| Formula | Symmetry | Case | Theory | Remark | Volume [Å³/atom] | measured |
|---|---|---|---|---|---|---|
| Ba4Zr3O10 | I4/mmm | - | DFT-r2SCAN | - | 15.7 | - |
| IrSb | F-43m, no. 216 | - | TM | - | 24.9 | - |
| Pb4HgSeTe4 | I4mm, no. 107 | - | DFT-HSE06 | - | 32.8 | - |
| alpha-cristobalite AlPO4 | - | - | DFT (LDA) | - | 13.4 | AlPO4 (P3121): volume = 12.89 Å³/atom (diffraction) |
| Sc4S3 | Cmmm, no. 65 | - | DFT-PBEsol | - | 18.5 | - |
| YIrAgAl5 | C2/m, no. 12 | -2% [010] uniaxial strain | DFT-HSE06 | - | 18.1 | - |
| GeSb2Te4 | R-3m, no. 166 | - | PET-OMat-S (machine-learned potential) | - | 30.0 | - |
| C8H7BrO2 | P-1, no. 2 | biaxial ε∥ = +2%, (001) plane | r²SCAN+D3(BJ) | - | 10.6 | unstrained C8H7BrO2 (P-1): volume = 10.70 Å³/atom (173 K, diffraction) |
| Mg2HgZn2Se5 | R3m, no. 160 | - | DFT-r2SCAN | - | 25.4 | - |
| CuNiAl12 | R-3, no. 148 | - | MACE-MPA-0 (machine-learned potential) | - | 15.4 | - |
| BiInOS2 | P4/nmm, no. 129 | - | r²SCAN+rVV10 | - | 19.7 | - |
| C6H4ClNO | P21 | +1% biaxial strain in the (100) plane | r²SCAN+D3(BJ) | - | 11.7 | - |
| Mg2Ge3 | C2/m, no. 12 | - | PET-OMat-S (machine-learned potential) | doubtful: it relaxed to a cell whose proportions differ from the given one's by over 8% | 19.6 | - |
| HfFeRhAl | F-43m | - | AM05 | - | 14.1 | - |
| Y2Ni4AlGe3 | P-4m2, no. 115 | - | DFT-r2SCAN | - | 15.7 | - |
| TlInCuCl2Br2 | Cmmm, no. 65 | - | PET-MAD-S 1.6 (machine-learned potential) | - | 26.5 | - |
| half-Heusler TiNiPb | - | - | DFT-PBEsol | - | 17.7 | - |
| Ir2PtNi | Pmm2 | - | DFT-PBEsol | - | 13.5 | - |
| ScTe | P63/mmc | +2% biaxial strain in the (0001) plane | DFT-HSE06 | - | 25.4 | unstrained ScTe (P63/mmc): volume = 24.71 Å³/atom (293 K, diffraction) |
| C2H2N4O12 | P2_1/c, no. 14 | - | r²SCAN+D3(BJ) | - | 11.2 | volume = 11.43 Å³/atom (173 K, diffraction) |
| Pb5MgSe3Te3 | P3m1, no. 156 | - | GFN1-xTB (tight binding) | - | 27.0 | - |
| CaMgCo2Si2 | P-3m1, no. 164 | - | PET-OMat-S (machine-learned potential) | - | 16.3 | - |
| anti-rutile Ti2N | - | -3% [001] uniaxial strain | DFT-r2SCAN | - | 12.1 | unstrained Ti2N (P42/mnm): volume = 12.37 Å³/atom (diffraction) |
| Y2Ni2Zn | Immm, no. 71 | - | DFT-r2SCAN | - | 18.3 | - |